Computed values

crystal; space group; system; theory; remark; result; lab value
HfNbGe4; F222; +1.5% biaxial strain in the (001) plane; PET-MAD-S 1.6 (machine-learned potential); -; V/N 17.2 Å³/atom; -
GeSe; F-43m; -; DFT (LDA); -; V/N 30.2 Å³/atom; GeSe (Pnma): volume = 22.57 Å³/atom (diffraction)
RbCdBr3; Pm-3m; -; PBE+D3(BJ); -; V/N 33.3 Å³/atom; -
CsRbSnF6; P3m1; +2% biaxial strain in the (10-10) plane; DFT-PBEsol; -; computed min. direct gap 5.379 eV; -
ScSbSe3; Cm; at a pressure of 1 GPa; mBJ; -; computed min. direct gap 0.807 eV; -
CdNiS2; Fd-3m; -; PET-OMat-S (machine-learned potential); -; formation energy per atom -0.27 eV/atom; -
Hf2ZrS6; P-3m1; -; PBE+D3(BJ); -; formation energy per atom -1.69 eV/atom; -
BaHF; F-43m; -; DFT-PBEsol; without LO-TO splitting; highest-frequency Γ mode without LO–TO splitting 740 1/cm; -
orthorhombic CaBr2; -; +2.4% isotropic strain within the (100) plane; DFT (r2SCAN); -; min. optical phonon freq. at Γ (imag. as negative) 36.05 1/cm; -
ordered W0.5Mo0.5Te2; P-6m2; -; r²SCAN+rVV10; -; "elastic constant C33 43.93 GPa; elastic constant C44 18.65 GPa; ν_H 0.191"; -
Al2NP; P3m1; sheared by +4.5% between the [0001] and [1-100] axes; DFT-PBEsol; -; "energy difference ΔE with respect to the unstrained lattice 4.380 meV atom⁻¹; shear stress σ_s 2.049 GPa"; -
BaSnTi2O6; Amm2; -; hybrid DFT (HSE06); -; computed bandgap energy 2.72 eV; -
AuGaS2; P3m1; -; PBE+D3(BJ); -; V/N 21.9 Å³/atom; -
Mn2NiCu; R3m; -; MACE-MPA-0 (machine-learned potential); -; V/N 11.4 Å³/atom; -
SiGe; Imm2; -2.25% biaxial strain in the (100) plane, other dimensions held; Tersoff (force field); without LO-TO splitting; highest-frequency Γ mode without LO–TO splitting 553 1/cm; Si0.5Ge0.5 (diamond-type random alloy, Fd-3m): highest zone-centre phonon = 490 cm⁻¹ (film, 300 K, Raman scattering)
ScInS2Se; P2/m; -; PET-OMat-S (machine-learned potential); -; V/N 23.7 Å³/atom; -